Calculated properties

vdW-DF2 predicts that L21 GaPd$_{2}$Sc has a density of states within about 0.2 eV of the Fermi level of 0.565 states/eV per atom and a mean Fermi velocity of 5.925 10⁵ m/s.

DFT-PBE gives rock-salt CaTe (at a pressure of 0.5 GPa) a hole mass (harmonic mean over directions) of 0.311 m_e.

PW91 gives Li3In2 in R-3m a volume of 19 Å³/atom. In the lab, Li3In2 (R-3m) shows a volume of 19.18 Å³/atom (diffraction).

GW (G₀W₀@PBE) gives HfPtSi in F-43m a calculated smallest direct gap of 2.639 eV.

PET-MAD-S 1.6+D3(BJ) (machine-learned potential) predicts that wurtzite ZnS in P6$_{3}$mc, hexagonal (at a pressure of 4 GPa) has a volume of 18 Å³/atom. Measurements on ZnS (P63mc) at ambient pressure find a volume of 19.81 Å³/atom (diffraction).

DFT-PBEsol gives ZnSiN$_{2}$ in P3m1, trigonal (at a pressure of 1.5 GPa) a volume of 10 Å³/atom.

DFT-r2SCAN predicts that zinc-blende CdS (+1.5% (110) biaxial strain) has a calculated smallest direct gap of 1.485 eV. Experiment gives unstrained CdS (sphalerite, F-43m) a band gap of 2.42 eV (298 K).

rSCAN gives AlSb in F$\bar{4}$3m, cubic (at a pressure of 0.5 GPa) a volume of 29 Å³/atom. Experiment gives AlSb (F-43m) at ambient pressure a volume of 28.86 Å³/atom (diffraction).

WC predicts that Cu$_{2}$O in Pn$\bar{3}$m, cubic (+0.5% (001) biaxial strain) has a calculated band gap of 0.5 eV. In experiments on unstrained Cu2O (cuprite, Pn-3m), the band gap is 2.17 eV (single crystal, 1.2 K, optical absorption).

DFT (LDA) gives Al$_{2}$GaN$_{3}$ in I4/mmm, tetragonal ([100] axis strained uniaxially by +3%) (remark: doubtful) a hole mass (harmonic mean over directions) of 0.562 m_e.

DFT-PBEsol predicts that IrRh3Al4 in Im-3m has a volume of 13 Å³/atom.

DFT-PBEsol gives cubic CoSe2 in Pa-3 (on the lattice of RuSe2) a magnetic moment of 0.3 μB/atom.